Calculated properties

| Crystal | Symmetry | System | measured | Functional | Remark | Result |
|---|---|---|---|---|---|---|
| wurtzite CdS | P63mc | +1.2% biaxial strain in the (11-20) plane | unstrained CdS (wurtzite, P63mc): band gap 2.5 eV | HSE06@PBE | - | computed E_gap 2.01 eV |
| Li2VBiO6 | R3 | - | - | mBJ | doubtful | me* 1.06 m_e |
| β-silicon nitride | - | +3% uniaxial strain along [0001] | - | DFT (PBEsol) | - | mean transverse normal strain -0.572 % |
| rock-salt CsCl | Fm-3m | at 2 GPa | CsCl (Fm-3m) at ambient pressure: volume 43.24 Å³/atom (diffraction) | DFT (r2SCAN) | - | V/N 38.7 Å³ per atom |
| titanium orthosilicate (TiSiO4) | Cmmm | - | - | DFT-LDA | - | largest Si–ligand distance in the first coordination shell 1.799 angstrom |
| HfTi4C2N3 | Imm2 | - | - | PET-OMat-S (machine-learned potential) | - | Hill-averaged shear modulus GH 174.0 GPa; aggregate Young's modulus Y (VRH) 425.2 GPa |
| ordered W0.5Mo0.5S1.25Se0.75 | - | two-dimensional crystal, +3.6% uniaxial strain in its plane, at right angles to a shortest lattice vector, other dimensions held | - | MS2 | - | me* 0.37 m_e |
| HfZr2TiO8 | C222 | -2% uniaxial strain along [100] | - | DFT (PBEsol) | - | strain energy per atom 2.121 meV per atom; uniaxial normal stress (compression negative) -2.462 GPa |